First-principles data

As measured, unstrained Fe (Im-3m) has a volume of 11.64 Å³/atom (10 K, diffraction). When alpha-iron (under uniaxial strain of +1.5% in the [110] direction) is calculated with GGA-PBEsol, the volume is 11.1 Å³/atom.
When InGaAl2Sb4 [Pmm2] is calculated with DFT-LDA, the hole mass (harmonic mean over directions) is 0.102 m_e, the shear modulus (Hill average) is 29.98 GPa and the Young's modulus (Hill average) is 75.85 GPa.
We ran PET-OMat-S (machine-learned potential) on IrRuCo2 [P4/mmm] and found that its elastic constant C44 is 195.2 GPa, its Poisson's ratio (Hill average) is 0.238, its longitudinal speed of sound in a polycrystal is 5.477 km/s, its transverse speed of sound in a polycrystal is 3.212 km/s and its elastic Debye temperature is 458.1 K.
We ran GGA-PBEsol on InGaAl2N4 [P3m1] (+1% biaxial strain in the (11-20) plane) and found that its mean electron effective mass is 0.21 m_e.
In experiments on Mo (Im-3m), the shear modulus is 125.1 GPa (ultrasonic interferometry). In experiments on Mo (bcc, Im-3m), the Young's modulus is 317 GPa (293 K) and the Poisson's ratio is 0.293. We ran EAM (force field) on fcc molybdenum (remark: doubtful: the cell is unstable against strain in DFT) and found that its shear modulus (Hill average) is 53.41 GPa, its Young's modulus (Hill average) is 141.5 GPa, its elastic constant C11 is 174.9 GPa, its elastic constant C12 is 113.9 GPa, its elastic constant C44 is 77.71 GPa and its Poisson's ratio (Hill average) is 0.324.
We ran DFT-LDA on Ta2Re2S5Te3 [Cm] and found that its density of states within about 0.4 eV of the Fermi level is 0.229 states/eV per atom.
When AuIn3 [P4/mmm] is calculated with GGA-PBE, the volume is 24.7 Å³/atom.
Experimentally, InP (F-43m) has a volume of 25.27 Å³/atom (diffraction). We ran GGA-PBE on rock-salt indium phosphide and found that its volume is 21.2 Å³/atom.